First-principles data

Task: estimate the r²SCAN result for monoclinic LiMgBeAl2PTe4 [#4].
Answer: calculated least direct gap 2.65 eV

Q: What does HSE06 give for monoclinic SrBe(PO4)(OH) [#14]?
A: The calculated least direct gap is 7.66 eV and the density is 3.36 g/cm³.

Task: estimate the HSE06 result for tetragonal divanadium pentoxide [#85].
Answer: calculated least direct gap 2.70 eV
When V2O5 (Pmmn) is measured, the smallest direct gap is 2.3 eV (powder, diffuse reflectance).

Q: What does HSE06 give for Na3SbO3 [I-43m]?
A: The calculated least direct gap is 4.12 eV and the calculated band gap with spin-orbit coupling is 4.03 eV.

Q: What does HSE06 give for hexagonal Ba3Ti3O6(BO3)2 [#189]?
A: The calculated least direct gap is 4.17 eV, the calculated band gap with spin-orbit coupling is 3.75 eV, the density is 5.03 g/cm³ and the energy above competing phases is 21 meV/atom.

Q: What does HSE06 give for monoclinic SrCaLaBiO6 [#7]?
A: The calculated least direct gap is 4.13 eV and the calculated band gap with spin-orbit coupling is 3.94 eV.

Q: What does HSE06 give for trigonal Mg2Sc2Ti2O9 [#165]?
A: The calculated least direct gap is 4.72 eV, the density is 3.95 g/cm³ and the energy above competing phases is 65 meV/atom.

Q: What does r2SCAN+rVV10 give for Mg4P2IBr [I-42m]?
A: The calculated least direct gap is 2.35 eV.

Task: estimate the HSE06 result for Ba5Pa4O15 [P-3c1].
Answer: calculated least direct gap 4.60 eV

Q: What does r2SCAN+rVV10 give for rhombohedral Rb2BiSbTe4 [#166]?
A: The calculated least direct gap is 1.48 eV.

Q: What does HSE06 give for orthorhombic CsThCuPo3 [#62]?
A: The calculated least direct gap is 1.35 eV and the calculated band gap with spin-orbit coupling is 0.90 eV.

Q: What does HSE06 give for tetragonal Mg2ZnBeTe4 [#82]?
A: The calculated least direct gap is 3.11 eV, the calculated band gap with spin-orbit coupling is 2.81 eV, the density is 4.47 g/cm³ and the energy above competing phases is 27 meV/atom.